crystal	space group	theory	volume per atom [Å³/atom]	measured
Br2In2SnTe	Cmmm	r2SCAN+rVV10	31.6	-
Pa2Rh6B	P4/mmm	r2SCAN	15.5	-
LaHSe	P-62m	PBE	20.8	-
B-O5Ta2	-	r2SCAN+U	12.0	O5Ta2 (Pmmm): volume = 12.73 Å³/atom (diffraction)
CoLi2Si3	P4_332	r2SCAN	13.1	-
PTe3	R-3m	r2SCAN+rVV10	30.0	-
LuOF	R-3m	rev-vdW-DF2	14.0	-
CaO4S	Cmce	r2SCAN	12.5	CaO4S (Cmcm): volume = 12.63 Å³/atom (diffraction)
Cs8In3Tl3	R3	PBE	73.1	-
Hf3Li2O7	P-1	HSE06	11.8	-
BaPb	P4/mmm	PBE	38.8	-
F3KLi2O3W	Immm	r2SCAN+rVV10	12.3	-
Mg2SiS4	Pna21	r2SCAN	22.8	-
Ru2Sc	Fd-3m	r2SCAN	16.2	-
BaCs2I6Sr	P2_1/m	r2SCAN+rVV10	47.2	-
Nb7Rh6	R-3m	r2SCAN	16.1	-